First-principles data

crystal  symmetry  system  theory  remark  result  observed
Si₃Ge₂C₃  Cmm2, orthorhombic  ε_biax = +1.5% in the (001) plane, all other strains zero  PET-MAD-S 1.6 (machine-learned potential)  -  elastic strain energy 6.465 meV/atom; mean in-plane stress σ∥ (positive = tensile) 4.973 GPa  -
Sr2NbZrO6  P4/mmm  -  SevenNet-l3i5 (machine-learned potential)  -  volume per atom 14.2 Å³ per atom  -
zinc sulfide ZnS  P3m1, trigonal  -3.6% uniaxial deformation along [0001]  HSE06@PBE  -  calculated lowest direct bandgap 3.316 eV  unstrained ZnS (F-43m): band gap = 3.7 eV (295 K, optical transmission)
Co3Au  Pm-3m  -  DFT-PBEsol  without LO-TO splitting  highest optical phonon frequency at Γ 238 cm-1  -
Ru2FeV  Fm-3m  -  DFT-PBEsol  -  E_form -0.06 eV per atom  -
tantalum niobium vanadium oxide TaNb₂VO₁₀  Pm, monoclinic  -  PET-OMAD-S+D3(BJ) (machine-learned potential)  -  volume per atom 11.3 Å³ per atom  -
ordered Ta₀.₂₅Nb₀.₇₅As₀.₅P₀.₅  Cm, monoclinic  +0.8% uniaxial deformation along [100]  PET-OMat-S (machine-learned potential)  -  volume per atom 17.0 Å³ per atom  -
Li3Al2Bi2  C2/m  -  DFT-PBEsol  -  average Bi-site bond length (8 nearest neighbors) 3.008 Å  -
HfSiC₂  P6₃mc, hexagonal  -  MACE-MPA-0 (machine-learned potential)  doubtful: it relaxed to a cell whose proportions differ from the given one's by over 8%  volume per atom 13.0 Å³ per atom  -
ordered Sc₀.₃₇₅In₀.₂₅Al₀.₃₇₅N  Cm, monoclinic  +0.75% (010) biaxial strain  SCAN  -  hole effective mass (harmonic mean over directions) 0.517 m_e  -
aluminum vanadium carbide AlVC₂  P3m1, trigonal  +1% (0001) biaxial strain  DFT-PBE  -  volume per atom 11.5 Å³ per atom  -
lanthanum iron lutetium oxide LaFeLu₂O₆  Amm2, orthorhombic  -  PW91  -  calculated Eg 0.97 eV  -
PtTe2  P-3m1  -  DFT (LDA)  -  electronic density of states near the Fermi level (within about 0.2 eV) 0.442 states/eV per atom  -
CuPt-type In₀.₅Ga₀.₅P  -  under 1.5 GPa  HSE06@PBE  -  calculated lowest direct bandgap 1.564 eV  In0.5Ga0.5P (CuPt-ordered, R3m) at ambient pressure: band gap = 1.85 eV (298 K, ordered alloy, smallest gap observed)
NbMo₃S₄Se₄  P3m1, trigonal  -  DFT-r2SCAN  doubtful: it includes the strain energy of another functional's geometry  E_form -0.90 eV per atom  -
vacancy-ordered double perovskite Rb2TiCl6  Fm-3m  -  DFT-PBEsol  -  static k value 8.0  -
niobium nitride NbN  Fm3̄m, cubic  under 9 GPa  DFT-PBE  -  bulk modulus K 349 GPa  NbN (Fm-3m) at ambient pressure: bulk modulus = 348 GPa
ordered In₀.₅Ga₀.₅P₀.₂₅Sb₀.₂₅As₀.₅  C2, monoclinic  under 6 GPa  HSEsol  -  calculated Eg 1.04 eV  -
ordered InP₀.₅As₀.₅  F4̄3m, cubic  -  optB88-vdW  -  energy relative to the R3m ordering -0.002 meV/atom  -
rutile (TiO₂)  -  -1.2% (110) biaxial strain  DFT-PBEsol  doubtful  CBM effective mass 0.84 m_e  unstrained TiO2 (anatase, I41/amd): electron mass = 1 m_e (approximate)
Ru3Ga4  C2/m  -  DFT-r2SCAN  -  electronic density of states near the Fermi level (within about 0.2 eV) 0.699 states/eV per atom  -
MgHgCl4  P-4m2  at 4 GPa  PBEsol+D3(BJ)  -  volume per atom 21.0 Å³ per atom  -
Ti6SeS5  P-6m2  -1.5% biaxial strain in the (0001) plane  PET-OMat-S (machine-learned potential)  -  elastic strain energy 4.635 meV/atom; mean in-plane stress σ∥ (positive = tensile) -3.483 GPa  -
ordered GaSe₀.₅S₀.₅  P3m1, trigonal  P3m1-type order, 33% pairs of dissimilar atoms  PBE+D3(BJ)  -  calculated Eg 1.12 eV  -